- Ga2In2NSb3 (space group P3m1, No. 156), in the In2Al2NSb3 lattice: PET-OMAD-S (machine-learned potential) (remark: without LO-TO splitting) highest zone-center phonon 489 cm-1
- P3PbSbSn2Zn (space group P1, No. 1): DFT (PBEsol) (remark: without LO-TO splitting) highest zone-center phonon 330 cm-1
- BeHg3S3Te (space group R3m, No. 160): DFT (PBEsol) (remark: without LO-TO splitting) highest zone-center phonon 505 cm-1
- γ-CsPbI3 (space group Pnma), -0.8% uniaxial strain along [100]: DFT (PBEsol) (remark: without LO-TO splitting) highest zone-center phonon 116 cm-1
- hexacelsian (barium aluminum silicate) (space group P-3, No. 147): rigid-ion Morse (force field) (remark: without LO-TO splitting) highest zone-center phonon 991 cm-1
- AsB3PSb (space group P3m1, No. 156), -2.25% equibiaxial strain in (0001): DFT (PBEsol) (remark: without LO-TO splitting) highest zone-center phonon 796 cm-1
- zinc-blende cadmium monoxide: DFT (PBEsol) (remark: without LO-TO splitting) highest zone-center phonon 337 cm-1 [experiment: CdO (rocksalt, Fm-3m): highest zone-centre phonon = 262 cm⁻¹ (infrared measurements)]
- CrF6Ni (space group R-3, No. 148): DFT (PBEsol) (remark: without LO-TO splitting) highest zone-center phonon 561 cm-1
- GeMg4SeTe4 (space group I4/mmm, No. 139), at 4 GPa: r2SCAN meta-GGA (remark: without LO-TO splitting) highest zone-center phonon 230 cm-1
- Ga4In2P3Sb3 (space group P3m1, No. 156), in the In2Ga4As3Sb3 lattice: r2SCAN meta-GGA (remark: without LO-TO splitting) highest zone-center phonon 334 cm-1
- ordered Cd0.5Hg0.5Se (space group I-42d, No. 122): DFT (PBEsol) (remark: without LO-TO splitting) highest zone-center phonon 188 cm-1
- BrHOSr (space group P63mc, No. 186): PET-OMAD-S (machine-learned potential) (remark: without LO-TO splitting) highest zone-center phonon 3592 cm-1